DFT results

PET-OMat-S (machine-learned potential) predicts that Ni2Pt2GeSi3 (Pm) has an atomic volume of 14.2 Å³/atom.
PET-OMat-S (machine-learned potential) gives KZn2BO3Cl2 (R32) (+1.6% biaxial strain in the (0001) plane) an E_strain of 3.343 meV atom⁻¹ and a direction-averaged in-plane stress σip (positive for tension) of 1.566 GPa.
PBEsol+D4 gives cubic LaAlO3 (Pm-3m) (-3% uniaxial strain along [001]) an atomic volume of 10.5 Å³/atom. Measurements on unstrained LaAlO3 (Pm-3m) find a volume of 11.08 Å³/atom (diffraction).
PBE0@PBE gives SnSi3O8 (C2/m) a theoretical minimum direct band gap of 6.387 eV.